- corundum-type In2O3 [R-3c]: DFT (PBEsol) mean atomic volume 13.0 Å3/atom; vs measured: volume 12.61 Å³/atom (diffraction)
- Mn$_2$Fe$_2$N [No. 65], uniaxially strained by -1.5% along [001]: PET-OMat-S (machine-learned potential) mean atomic volume 10.3 Å3/atom